compound  space group  system  theory  result  measured
MnFeIn2O6  P31m  -  r2SCAN+U  stabilization energy of the most stable spin configuration found, collinear or not, relative to the trial's own configuration 10.7 meV per magnetic atom; non-collinear energy gain ΔE at fixed cell and atomic positions 9.7 meV per magnetic atom; E(lowest collinear) − E(noncollinear) 10.7 meV per magnetic atom; energy lowering from the most stable planar or collinear to a non-coplanar spin structure 0.0 meV per magnetic atom; energy of the FM state above the lowest magnetic order (collinear or noncollinear) 103 meV per magnetic atom  -
Pd2Te  Pnma  -  r2SCAN  B0 111 GPa  -
monoclinic NaFe5O8  Cm  -  r2SCAN+U  elastic shear modulus 64 GPa; Young's modulus (Y) 171 GPa  -
Y2MgTe4  Fd-3m  -  r2SCAN  formation energy from the elements -1.51 eV/atom  -
BaAu3GaS4  C2/m  -  r2SCAN  net magnetic moment μ 0.00 μB/atom  -
monoclinic Lu2TaMnC3  Cm  -  r2SCAN  formation energy from the elements -0.51 eV/atom  -
cubic MnGa3As4  P-43m  -  r2SCAN  B0 67 GPa  -
PbCl2-type strontium difluoride  -  -  r2SCAN  atomic volume 14.7 Å³/atom  SrF2 (Fm-3m): volume 15.54 Å³/atom (diffraction)
monoclinic Zr2SiSe6  P2_1/c  -  r2SCAN+rVV10  atomic volume 25.9 Å³/atom  -
monoclinic FeNi3Ge4  Pm  double counting: fixed, bands: r2scan, kelvin: 600  r2SCAN+DMFT at 600 K with a fixed double counting, paramagnetic  band gap of the paramagnetic state from DMFT 0.0 eV; largest long-lived local moment along one axis in paramagnetic DMFT 0.76 μ_B; largest DMFT instantaneous on-site magnetic moment (z component) 1.84 μ_B  -
triclinic LaNi2NO5  P1  -  r2SCAN+U  maximum local magnetic moment 1.66 μ_B; magnetization 0.00 T; E(lowest non-FM order) − E(FM) -101 meV per magnetic atom  -
orthorhombic SrCoO2  Pmn2_1  -  r2SCAN  maximum local magnetic moment 2.33 μ_B; magnetization 0.00 T; E(lowest non-FM order) − E(FM) -70.2 meV per magnetic atom  -
K12Ga5Ge7H41  Pm  -  HSE06  calculated min. direct gap 3.97 eV  -
trigonal In2SnO2  P-3  -  r2SCAN+rVV10  atomic volume 17.7 Å³/atom  -
orthorhombic BeNiScO4  Pnma  -  r2SCAN+U  decomposition energy ΔEd (compound minus competing phases) 35 meV per atom  -
triclinic IrZn4C3  P-1  -  r2SCAN  formation energy from the elements -0.09 eV/atom  -